Calculated properties

trigonal Al7Ge2Si7 [P3m1] was studied in MACE-MPA-0 (machine-learned potential), where its formation energy equals 0.26 eV/atom.
IrIn3 [P42/mnm] was studied in DFT-PBE, where its density of states within about 0.4 eV of the Fermi level equals 0.287 states/eV per atom.
Experiment gives Zn0.8Mg0.2O (alloy, Fm-3m) a smallest direct gap of 4.73 eV (film, abstract says band gap). MgZn4O5 [C2/m] (-1.5% biaxial strain in the (001) plane, other dimensions held) was studied in r²SCAN0, where its theoretical smallest direct gap equals 4.980 eV.
Within DFT-PBEsol, tetragonal Sc2ZnSi (scandium zinc silicide) [P4/mmm] (under 6 GPa) is found to have a density of states within about 0.2 eV of the Fermi level of 0.620 states/eV per atom and a mean Fermi velocity of 2.944 10⁵ m/s.